Calculated properties

r²SCAN predicts that CoNi₃S₄ (P-43m, #215) has an E_form of -0.44 eV/atom.
PBEsol+DMFT predicts that La₄Ni₄Ge₂AsP (Imm2, #44) (under uniaxial strain of +0.8% in the [010] direction) has a largest persistent d-electron local moment in the paramagnet of 0.080 μ_B, a largest instantaneous d-shell moment m_inst of 1.009 μ_B and a QP mass enhancement of 1.203.
r²SCAN+D3(BJ) gives SiSeS (Pccm, #49) an E_form of -0.65 eV/atom.
r²SCAN predicts that Pb₅SnSTeSe₄ (Cm, #8) has a calculated band-gap energy of 0.32 eV.
r²SCAN gives Mn₄CoAl₅ (P4/mmm, #123) ((001) in-plane biaxial strain of +0.5%) a V/N of 13.0 Å^3/atom.
LDA gives Ru₂NiAl (Fm-3m, #225) ((001) in-plane biaxial strain of -1%) a mean density of states in a window of roughly ±0.2 eV centred on EF of 1.137 states/eV per atom and an average Fermi velocity of 2.769 10⁵ m/s.
GGA-PBEsol gives RbNaAg₂Se₂ (C2/m, #12) an orientationally averaged effective hole mass (harmonic average) of 1.050 mₑ, a VRH shear modulus G of 5.86 GPa, a modulus of elasticity (Hill average) of 14.65 GPa, a νH of 0.249 and a longitudinal wave velocity of the polycrystalline aggregate of 2.071 km s⁻¹.
Experimentally, NiP2 (C2/c) has a formation enthalpy of -40 kcal/mol (298 K). PET-OMat-S (machine-learned potential) predicts that cubic NiP₂ (Pa-3, #205) has an E_form of -0.40 eV/atom.
LDA gives SrZrF₆ (Fm-3m, #225) (remark: doubtful) an average electron effective mass of 3.11 mₑ.
As measured, unstrained Mn2Ga5 (P4/mbm) has a saturation moment per atom of 0.3871 μB (magnetisation measurement). HSE06 predicts that Mn₂Ga₅ (P4/mbm, #127) ((001) in-plane biaxial strain of -1.5%) has a net magnetization of 0.94 Bohr magnetons per atom.
GGA-PBEsol gives HfCr₄Ga₃ (P4/mmm, #123) a bulk elastic modulus of 134 GPa.
GGA-PBEsol gives anticotunnite Mg₂Ge a mean density of states in a window of roughly ±0.4 eV centred on EF of 0.219 states/eV per atom.